At the SCAN level, hexagonal WSi2 ((10-10) plane strained biaxially by +1.5%) shows a calculated minimum vertical band gap of 0.888 eV.
At the HSEsol level, a sheet of CdSe shows a calculated minimum vertical band gap of 2.111 eV.
At the PBE level, C (R-3) shows a calculated minimum vertical band gap of 4.713 eV. Experimentally, C (diamond) has a smallest direct gap of 7.3 eV (E0' transition).
At the PBE+D3 level, Pb2In2O5 (Ima2) shows a calculated minimum vertical band gap of 1.192 eV.
At the HSE06@PBE level, Al8As7Sb (Pm) (+2% biaxial strain in (001), no Poisson relaxation) shows a calculated minimum vertical band gap of 1.784 eV.
According to PBE0@PBE, AlGaIn2O6 (P-6m2) has a calculated minimum vertical band gap of 4.480 eV.
According to GW (G₀W₀@PBEsol), ZnMg2O3 (I4/mmm) has a calculated minimum vertical band gap of 5.343 eV.
At the SCAN level, TaYLa2O7 (Cmmm) (pressure: 10 GPa) shows a calculated minimum vertical band gap of 3.592 eV.
At the HSE06@PBE level, BN (P-6m2) shows a calculated minimum vertical band gap of 5.855 eV. As measured, BN (hexagonal (layered), P63/mmc) has a smallest direct gap of 6.42 eV (film, 300 K, photocurrent excitation spectroscopy).
According to PBE, Li2K2TeSe3 (P3m1) (pressure: 0.5 GPa) has a calculated minimum vertical band gap of 0.513 eV.
At the TASK level, Mg2SnGeO6 (R3) shows a calculated minimum vertical band gap of 4.331 eV.
According to HSE06, SiGe (P-6m2) has a calculated minimum vertical band gap of 1.014 eV.
At the r²SCAN+D3(BJ) level, AlB3N4 (P-6m2) shows a calculated minimum vertical band gap of 4.136 eV.
According to HSE06, a 2D sheet of CuBr (in the CuI lattice) has a calculated minimum vertical band gap of 3.192 eV.
At the PBEsol level, GeZrO4 (P2_1/m) (uniaxial [010] strain of -1%) shows a calculated minimum vertical band gap of 3.778 eV.
At the HSE06+D3(BJ)-ATM level, eitelite MgNa2C2O6 (pressure: 5 GPa) shows a calculated minimum vertical band gap of 6.726 eV.